DFT (r2SCAN) gives cubic BaNbO3 an average volume per atom of 14 Å³ per atom. Measurements on it find a volume of 13.18 Å³/atom (diffraction).
DFT (PBEsol) gives Zr3NiLiCuAl3 (No. 190) an average volume per atom of 16 Å³ per atom.
hybrid DFT (HSE06) gives tetragonal CsAgCl2 an average volume per atom of 33 Å³ per atom. Experimentally, CsAgCl2 (Cmcm) has a volume of 29.84 Å³/atom (diffraction).
hybrid DFT (HSE06) predicts that Al5P3As2 (No. 8) has an average volume per atom of 21 Å³ per atom.
r2SCAN+rVV10 predicts that Mo4S3Te5 (Cm) has an average volume per atom of 23 Å³ per atom.
PET-OMAD-S (machine-learned potential) predicts that K4Ag2SbBi (No. 38) has an average volume per atom of 34 Å³ per atom.
DFT (PBEsol) predicts that Sc3Zn2Ga (P-3m1) has an average volume per atom of 18 Å³ per atom.
DFT (PBEsol) predicts that Sc4IrRh3Pt4Zn4 (No. 215) has an average volume per atom of 15 Å³ per atom.
PET-OMat-S (machine-learned potential) predicts that intermetallic SrMgGa4 (No. 187) has an average volume per atom of 22 Å³ per atom.
EAM (force field) gives Fe3Co6Ni2Pd4 (Cm) an average volume per atom of 12 Å³ per atom.
DFT (PBEsol) predicts that YIr2P2 (yttrium iridium phosphide) (No. 129) has an average volume per atom of 16 Å³ per atom.
DFT (PBEsol) gives LiZrSe2 (lithium zirconium selenide) (No. 164) an average volume per atom of 19 Å³ per atom.